Computed values

formula & space group & case & functional & calculated energy band gap [eV] & expt. \\
\hline
wurtzite AlN & P63mc & +1% uniaxial strain along [0001] & HSE06 & 5.63 & unstrained AlN (wurtzite, P63mc): band gap = 6.2 eV (300 K, direct) \\
Cd$_4$SnSe$_2$Te$_3$ & R3m, #160 & cell parameters taken from Pb$_4$SnSe$_2$Te$_3$ & TASK & 0.70 & - \\
HgRbCsF6 & #156 & - & HSE06 & 0.00 & - \\
bismuthinite (Bi$_2$S$_3$) & Pnma, #62 & - & evGW0@r2SCAN & 1.92 & band gap = 1.3 eV (298 K) \\
ZrCdIn$_2$ & P4/mmm, #123 & - & TM & 0.00 & - \\
CaC2-type BaO$_2$ & - & - & PBEsol & 2.06 & - \\
CdSnSiO$_5$ & C2/c, #15 & at 4 GPa & optB88-vdW & 2.18 & - \\
ordered GaTe$_{0.75}$Se$_{0.25}$ & P3m1, #156 & at 4.5 GPa & HSE06+D3(BJ) & 0.48 & - \\
Cs$_2$SrCd$_2$S$_4$ & C2/m, #12 & cell parameters taken from Cs$_2$SrZn$_2$S$_4$ & PBEsol0 & 3.64 & - \\
ordered GaP$_{0.5}$As$_{0.5}$ & Pmn2$_1$, #31 & - & r2SCAN+D4+SOC & 1.53 & GaP0.5As0.5 (alloy, F-43m): band gap = 2.0 eV (300 K) \\
RbAgZrF$_6$ & P312, #149 & - & PBE0+SOC & 6.08 & - \\
TiMnCoGe & F-43m, #216 & - & LDA & 0.00 & - \\